First-principles data

## AsMnTe₂ (R-3m, no. 166), m/n superlattice, m = 1, n = 1
PET-OMat-S (machine-learned potential) results
bulk modulus: 51 GPa

## OPb (Pmn2₁, no. 31)
TASK results
remark: doubtful
electron effective mass: 0.34 m_e

## GePt₂Sr (R-3m, no. 166)
SOGGA results
remark: doubtful: it includes the strain energy of another functional's geometry
formation energy: -0.7 eV/atom

## CrHfCN (Pmma), 2 + 2 superlattice
DFT (LDA) results
remark: doubtful
magnetocrystalline anisotropy (positive for an easy axis): 0.000 meV/atom
magnetocrystalline anisotropy per volume (positive for an easy axis): -0.007 MJ/m³
orbital moment of the most magnetic element: -0.010 μB

## InMgPt₂ (P4/mmm, no. 123)
DFT (LDA) results
theoretical band gap: 0.0 eV

## AlBr₄Cu (I-4, no. 82)
PET-OMAD-S (machine-learned potential) results
volume: 29 Å³/atom
expt.: AlBr4Cu (P-42c): volume 29.04 Å³/atom (293 K, diffraction)

## CdMgMo₆ (Pm-3, no. 200), m/n superlattice, m = 1, n = 1
DFT-PBEsol results
elastic Debye temperature: 400.5 K

## AgInTe₂ (Pmn2₁, no. 31)
PET-OMat-S (machine-learned potential) results
shear modulus (Hill average): 10.82 GPa
Young's modulus (Hill average): 29.31 GPa
highest zone-centre vibration of the computed cell: 174.8 cm⁻¹
Poisson's ratio (Hill average): 0.354
longitudinal speed of sound in a polycrystal: 2.926 km/s
transverse speed of sound in a polycrystal: 1.390 km/s
expt.: AgInTe2 (I-42d): transverse speed of sound 1.5 km/s (at room temperature, by ultrasonic pulse-echo, on a polycrystal); AgInTe2 (diamond-like, I-42d): longitudinal speed of sound 3.159 km/s (ceramic, ultrasonic resonance interference)

## GeHf₂O₈Si (P2/c, no. 13), m/n superlattice, m = 2, n = 2
DFT-HSE06 results
remark: doubtful
hole mass (harmonic mean over directions): 2.419 m_e

## Ni₂S₃Se₃Te (P-31m, no. 162), m/n superlattice, m = 2, n = 2
PBEsol+DMFT results
largest lasting moment of a d shell in the paramagnet: 0.226 μB
largest instantaneous moment of a d shell: 1.093 μB
mass enhancement of the quasiparticles: 1.272

## SiTaTi (P4/nbm, no. 125), m/n superlattice, m = 2, n = 2
r2SCAN+SOC results
density of states within about 0.4 eV of the Fermi level: 0.541 states/eV per atom

## Ta2NiIrP2 (Pmn21), 2 + 2 superlattice
DFT-r2SCAN results
density of states within about 0.4 eV of the Fermi level: 0.495 states/eV per atom

## AlCuPt₂W₂ (P4mm, no. 99), m/n superlattice, m = 1, n = 1
DFT-PBEsol results
density of states within about 0.4 eV of the Fermi level: 0.566 states/eV per atom

## Ca2Mg2TaNbN6 (C2), 1 + 1 superlattice
PET-MAD-S 1.6 (machine-learned potential) results
formation energy: -1.3 eV/atom

## Fr₂H₂Pt (I4/mmm, no. 139)
DFT-HSE06 results
theoretical band gap: 2.0 eV

## CoFe₂Mn (P4/mmm, no. 123), m/n superlattice, m = 2, n = 2
DFT-r2SCAN results
density of states within about 0.4 eV of the Fermi level: 0.496 states/eV per atom
spin polarisation near the Fermi level: 25.47 %
largest spin moment on one atom: 2.922 μB

## Ge₂HfSe₈Zr (I-4, no. 82)
DFT-r2SCAN results
density: 6.319 g/cm³
mean distance to the nearest neighbour: 2.479 Å
lattice constant a: 6.272 Å
lattice constant c: 13.99 Å
mean distance from Ge to its 4 nearest neighbours: 2.432 Å

## Ga₂HfSn₄Zr (Cmmm, no. 65), m/n superlattice, m = 1, n = 1
PET-OMAD-S (machine-learned potential) results
formation energy: -0.3 eV/atom

## CaBiSbO4 (Cm), 1 + 1 superlattice
DFT-PBEsol results
onset of strong absorption (10 per μm): 3.166 eV
reflectance at 589 nm: 19.91 %
refractive index at 589 nm: 2.611
extinction coefficient at 589 nm: 0.009
refractive index at 193 nm: 2.073
extinction coefficient at 193 nm: 1.661

## MgCdZnHgSe4 (Pm), 2 + 2 superlattice
PET-OMAD-S (machine-learned potential) results
shear modulus (Hill average): 15.91 GPa
Young's modulus (Hill average): 43.24 GPa
Poisson's ratio (Hill average): 0.359
longitudinal speed of sound in a polycrystal: 3.569 km/s
transverse speed of sound in a polycrystal: 1.673 km/s
elastic Debye temperature: 188.7 K

## CsRbCd2SbBi (Pma2), 2 + 2 superlattice
DFT-HSE06 results
theoretical band gap: 0.0 eV

## Mn₃Ni (P-6m2, no. 187)
DFT-PBEsol results
formation energy: 0.0 eV/atom

## CoIr₃NiPt (Pm, no. 6), m/n superlattice, m = 1, n = 1
PBEsol+DMFT results
theoretical band gap: 0.0 eV

## CRuY₂Zn (P4/mmm, no. 123)
DFT-HSE06 results
theoretical band gap: 0.0 eV